Simulation summary

HfZrSiGe (Pm), -2% biaxial strain in the (001) plane by PET-MAD-S 1.6 (machine-learned potential) -> energy relative to the unstrained cell 10.59 meV/atom, mean in-plane stress, positive in tension -4.836 GPa
ZrGeSi2Se8 (I-4, #82) by MACE-MPA-0 (machine-learned potential) -> lowest optical phonon at the zone centre (negative if imaginary) 26.63 cm⁻¹
Ti2Ru3Al3 (P-4m2, #115), ε_biax = -1.6% in the (100) plane by GGA-PBE -> theoretical band gap 0.00 eV
Au2Ga (I4/mmm, #139) by r2SCAN meta-GGA -> lowest optical phonon at the zone centre (negative if imaginary) 77.70 cm⁻¹
SnGeBi4Te8, sheet, +3.6% biaxial strain in its plane by r2SCAN meta-GGA -> ionization energy 5.38 eV
Ru4Ge3Si (R3, #146) by GGA-PBEsol -> volume 13.8 Å³/atom
Ni2Sb2S3Se3 (R3, #146) by r2SCAN+rVV10 -> theoretical band gap 0.00 eV
C14 Laves phase MgZn2 by GGA-PBEsol -> volume 15.8 Å³/atom; vs experiment: volume 16.23 Å³/atom (diffraction)
Mg2ZnO3 (P6_3mc, #186) by rigid-ion Morse (force field) -> energy relative to the P3m1 order with 33% unlike pairs -0.007 meV/atom
Na3BiO4 (I-42m, #121) by GGA-PBE -> shear modulus (Hill average) 14.24 GPa, Young's modulus (Hill average) 38.17 GPa, elastic constant C11 48.16 GPa, elastic constant C12 35.13 GPa, elastic constant C13 35.67 GPa
SnGe3O8 (Pmmm) by GGA-PBE -> theoretical smallest direct gap 0.717 eV
nickel diarsenide (NiAs2) (Pa-3, #205), in the PtAs2 lattice by PET-OMat-S (machine-learned potential) -> lowest optical phonon at the zone centre (negative if imaginary) 86.85 cm⁻¹